1. BaCaS4Si (Pnma, No. 62): an estimate of Eu²⁺'s light (r²SCAN+U ΔSCF and a learned potential's force constants, scaled to measurement) Eu²⁺ 5d-4f PL energy (est.) 2.43 eV